At the r²SCAN level, ordered PbS0.25Te0.75 [C2/m] (uniaxially strained by +0.75% along [010]) shows a lowest q = 0 optical phonon frequency ν_opt (minus sign if imaginary) of -33.73 cm^-1.
According to r²SCAN, CdAl4P4Te [R3m] (remark: without LO-TO splitting) has a highest phonon wavenumber at q = 0 (without LO–TO splitting) of 453 cm^-1.
According to PET-OMat-S (machine-learned potential), LuNbSi [P4/nmm] has a lowest q = 0 optical phonon frequency ν_opt (minus sign if imaginary) of 89.36 cm^-1.
According to LDA, ordered YIn0.5Al0.5S3 [R3] (remark: doubtful) has an average electron effective mass of 1.32 m₀.
At the HSE12+SOC level, In2S3 [R-3] shows a computed direct gap Eg,dir of 1.834 eV. Experiment gives In2S3 (β, I41/amd) a smallest direct gap of 2.03 eV (300 K, optical).
At the r²SCAN level, ordered MgSe0.125S0.125Te0.75 [Pm] (uniaxially strained by +1% along [010]) shows a lowest q = 0 optical phonon frequency ν_opt (minus sign if imaginary) of 44.28 cm^-1.
At the HSEsol level, In2Al [I4/mcm] shows a computed band gap of 0.00 eV.
According to HSE, LaLu3O6 [Pmn2_1] (ε_biax = +2% in the (100) plane) has a computed direct gap Eg,dir of 3.961 eV.
At the HSE level, SrZrN2 [R-3m] shows a volume of 14.4 Å³/atom.
According to MACE-MPA-0 (machine-learned potential), Ta5Pt [Cmmm] has a bulk modulus of 224 GPa.
At the GGA-PBEsol level, delafossite AgAlO2 [R-3m] (-0.75% biaxial strain in the (10-10) plane) shows a strain-induced change in total energy of 1.884 meV atom⁻¹ and a mean in-plane stress σ∥ (positive = tensile) of -3.365 GPa.
According to r²SCAN, Ba2SrNa [F-43m] has an electronic DOS in a window of about ±0.2 eV centered on the Fermi energy of 1.444 states/eV per atom, an orientationally averaged unscreened plasma frequency of 2.689 eV and a mean ρ0 × λ over crystal directions of 20.10 10⁻¹⁶ Ω m².
According to GFN1-xTB (tight binding), B5P3AsSb [R3m] has an elastic constant C13 of 59.11 GPa, an elastic constant C33 of 344.9 GPa, an elastic constant C44 of 103.0 GPa, a polycrystalline Poisson's ratio ν (Hill average) of 0.194, a Vickers hardness predicted by an empirical model of 17.88 GPa and an aggregate compressional wave velocity VP of 8.454 km/s.
At the PBEsol on HSE06 bands with spin–orbit coupling level, Sc2InN3 [I4/mmm] (remark: doubtful) shows a hole mobility within the (001) plane at 300 K of 215.4 cm2/V·s, a c-axis μp at 300 K of 3.139 cm2/V·s, a mean in-plane hole mobility at 300 K (plane of strain) of 215.4 cm2/V·s and a component of the hole mobility tensor normal to the strained plane at 300 K of 3.139 cm2/V·s.
At the r²SCAN level, InGa5As6 [P31m] (uniaxially strained by -3% along [11-20]) shows a strain-induced change in total energy of 7.730 meV atom⁻¹ and a uniaxial stress (tension positive) of -3.477 GPa.
According to PET-MAD-S 1.6+D3(BJ) (machine-learned potential), Na2LiTlI4 [Cmmm] has a heat of formation of -1.46 eV per atom.
According to r²SCAN, Li2LaBiTe4 [P2/m] (on the lattice of Li2YBiTe4) has a mean nearest-neighbour distance of 3.039 angstrom and an average nearest-neighbor distance at the 6-coordinate La site of 3.192 angstrom.
According to GGA-PBEsol, TiTaNbC3 [P-3m1] has a heat of formation of -0.78 eV per atom.
According to GW (G0W0@HSE06), Zr2Rh2AsP [P-4m2] has a computed band gap of 1.93 eV.
According to MACE-MPA-0 (machine-learned potential), Pd3In [Pm-3m] (ε_biax = +0.75% in the (111) plane) has a strain-induced change in total energy of 1.216 meV atom⁻¹ and a mean in-plane stress σ∥ (positive = tensile) of 1.525 GPa.
According to SevenNet-l3i5 (machine-learned potential), Co2ZnGe2 [P-3m1] (at the lattice parameters of Co2SiGe2) has a lowest q = 0 optical phonon frequency ν_opt (minus sign if imaginary) of 140.6 cm^-1.
According to GGA-PBEsol, InAl2N3 [Imm2] (ε_biax = +1% in the (010) plane) has a volume of 12.1 Å³/atom.
At the r²SCAN level, hexagonal InFeO3 [P63/mmc] (at 3 GPa) (remark: not the ground state) shows an a-axis lattice constant of 3.339 angstrom, a unit cell dimension c of 12.11 angstrom, a crystal density of 6.209 g/cm3, a mean nearest-neighbour distance of 2.006 angstrom, a shortest center-to-vertex distance in the Fe coordination polyhedron of 1.928 angstrom and a largest Fe–ligand distance in the first coordination shell of 1.994 angstrom. In experiments on InFeO3 (P63/mmc) at ambient pressure, a = 3.327, c = 12.175 Å (296 K, diffraction).
According to GFN1-xTB (tight binding), Pd [Fm-3m] (-0.8% biaxial strain in the (110) plane) has a volume of 15.8 Å³/atom. When unstrained Pd (Fm-3m) is measured, the volume is 14.71 Å³/atom (diffraction).